Within GGA-PBEsol, NaLiGa8 (C2/m) is found to have a lattice constant b of 4.223 Å, a lattice constant c of 8.147 Å, a density of 5.045 g/cm³, a mean distance to the nearest neighbour of 2.656 Å and a β of the conventional cell of 109.8 °.
Within PET-OMat-S (machine-learned potential), orthorhombic CoPd5Si2Ge (Amm2) is found to have a formation energy of -0.55 eV per atom.
Within LDA (VWN), trigonal ReSSe (P-3m1) (on the lattice of WSSe) is found to have a density of states within about 0.2 eV of the Fermi level of 0.691 states/eV per atom.
Within GGA-PBE, tetragonal perovskite lead titanium oxide (+1% biaxial strain in the (110) plane) is found to have a lattice constant a of 3.849 Å, a lattice constant c of 4.802 Å, a density of 7.075 g/cm³, a mean distance to the nearest neighbour of 1.992 Å, a shortest distance from O to its first shell of neighbours of 1.738 Å and a longest distance from O to its first shell of neighbours of 1.996 Å. Measurements on unstrained PbTiO3 (P4mm) find a = 3.896 Å (perovskite cell, c/a 1.063). Measurements on unstrained PbTiO3 (tetragonal perovskite, P4mm) find a density of 7.97 g/cm³.
Within r²SCAN, Ge6SSe3Te2 (Cm) is found to have a volume of 24.9 Å³ per atom.
Within GGA-PBE, rhombohedral GaBSb2 (R3m) is found to have a density of 5.619 g/cm³, a mean distance to the nearest neighbour of 2.403 Å, a lattice constant a of 4.051 Å, a lattice constant c of 20.22 Å and a mean distance from the Ga site to its 4 nearest neighbours of 2.598 Å.
Within r²SCAN, orthorhombic Zn5S3SeTe (Imm2) is found to have a lattice constant a of 3.967 Å, a lattice constant b of 3.968 Å, a lattice constant c of 27.73 Å, a density of 4.791 g/cm³, a mean distance to the nearest neighbour of 2.400 Å and a shortest distance from S to its first shell of neighbours of 2.358 Å.
Within GGA-PBE, monoclinic Zn2CdMgSe4 (Pm) is found to have an electron effective mass of 0.11 electron masses.
Within GGA-PBEsol, La2ScAlO6 (P4/mmm) (at 4.5 GPa) is found to have a lattice constant a of 3.897 Å, a lattice constant c of 7.670 Å, a density of 6.355 g/cm³, a mean distance to the nearest neighbour of 2.054 Å, a shortest distance from La to its first shell of neighbours of 2.693 Å and a longest distance from La to its first shell of neighbours of 2.775 Å.
monoclinic Ga8Se7S (Cm) was studied in PBE+D3(BJ), where its electron effective mass equals 0.13 electron masses.
Within WC, L10 VIr (P4/mmm) (+0.75% biaxial strain in the (001) plane) is found to have a density of states within about 0.2 eV of the Fermi level of 1.079 states/eV per atom and a mean Fermi velocity of 4.406 10⁵ m/s.
rhombohedral W2CAl (R-3m) (on the lattice of W2CSi) was studied in r²SCAN, where its theoretical band gap equals 0.00 eV.
In4Ga2P3As3 (Cm) was studied in AM05, where its theoretical band gap equals 0.28 eV.
Within DFT-LDA, cotunnite-type magnesium dihydride (remark: doubtful: it includes the strain energy of another functional's geometry) is found to have an energy relative to the rutile structure of 46.92 meV/atom.
monoclinic GeSi3O8 (C2/m) (-0.5% biaxial strain in the (100) plane) was studied in GGA-PBE, where its hole mass (harmonic mean over directions) equals 1.311 m_e, its energy relative to the unstrained cell equals 0.777 meV/atom and its mean in-plane stress, positive in tension equals -2.601 GPa.
Within DFT-LDA, rhombohedral LiNa3Cl3I (R3m) (+2% biaxial strain in the (0001) plane) is found to have an energy relative to the unstrained cell of 2.554 meV/atom and a mean in-plane stress, positive in tension of 0.907 GPa.
hexagonal magnesium telluride (P6_3mc) was studied in DFT-LDA, where its electron effective mass equals 0.16 electron masses.
tetragonal TiSi3O8 (P-4m2) (+2% uniaxial strain along [001], other dimensions held) was studied in PBEsol+D3(BJ)-ATM, where its electron effective mass equals 3.38 electron masses.
Within WC, monoclinic NiIr3Si4 (Pm) (remark: doubtful: it includes the strain energy of another functional's geometry) is found to have a formation energy of -0.69 eV per atom.
Within PBE+D3(BJ), a 2D form of gallium(II) telluride is found to have an ionization energy of 5.32 eV.
Within EAM (force field), Zr4Mo5Fe3 (C2/m) is found to have a shear modulus (Hill average) of 86.57 GPa and a Young's modulus (Hill average) of 227.7 GPa.
CaAl2Si2-type Cd2BaAs2 (P-3m1) (on the lattice of BaCd2P2) was studied in RPBE+D3, where its theoretical band gap equals 0.57 eV. As measured, unstrained Cd2BaAs2 (P-3m1) has a band gap of 0.73 eV (powder, photoluminescence).
Within SevenNet-l3i5 (machine-learned potential), trigonal hafnium dioxide (P3_121) is found to have a volume of 25.1 Å³ per atom. In experiments on HfO2 (P21/c), the volume is 11.53 Å³/atom (diffraction).
Within GGA-PBE, cubic SnAgNi2 (Fm-3m) (on the lattice of Ni2MnSn) is found to have a magnetic moment of 0.00 μB per atom.
alpha-trilithium antimonide was studied in GGA-PBEsol (remark: without LO-TO splitting), where its highest zone-center phonon equals 424 cm⁻¹.
Within GGA-PBEsol, α-zirconium monosilicide is found to have a lattice constant a of 6.948 Å, a lattice constant b of 3.775 Å, a lattice constant c of 5.280 Å, a density of 5.723 g/cm³, a mean distance to the nearest neighbour of 2.589 Å and a shortest distance from Zr to its first shell of neighbours of 2.719 Å. When ZrSi (Pnma) is measured, a = 6.968, b = 3.778, c = 5.291 Å (diffraction, on the paper's own axes) and the density is 5.56 g/cm³ (B27 orthorhombic).
Within GGA-PBE, NbMoO5 (Amm2) (-1.5% uniaxial strain along [001]) is found to have a density of states within about 0.2 eV of the Fermi level of 0.263 states/eV per atom, a spin polarisation near the Fermi level of 14.02 % and a largest spin moment on one atom of 0.588 μB.
Within GGA-PBEsol, a 2D form of BiIn2SbSe3Te3 (remark: doubtful) is found to have an ionization energy of 5.62 eV.
Within GGA-PBEsol, tetragonal NbZrPb2O6 (P4/mmm) (+3% uniaxial strain along [001]) is found to have a lattice constant a of 4.058 Å, a lattice constant c of 8.410 Å, a density of 8.328 g/cm³, a mean distance to the nearest neighbour of 2.199 Å, a shortest distance from O to its first shell of neighbours of 2.029 Å and a longest distance from O to its first shell of neighbours of 2.164 Å.
orthorhombic MnW (Cmm2) was studied in SCAN, where its magnetic moment equals 0.78 μB per atom.
Within GGA-PBE, monoclinic TiZrSi2 (P2_1/m) (+0.8% biaxial strain in the (001) plane) is found to have a volume of 16.6 Å³ per atom.
Within GGA-PBE, monoclinic Al4Fe2Be5 (C2/m) (+1.2% biaxial strain in the (001) plane) is found to have a density of states within about 0.4 eV of the Fermi level of 0.380 states/eV per atom, an energy relative to the unstrained cell of 2.969 meV/atom and a mean in-plane stress, positive in tension of 3.514 GPa.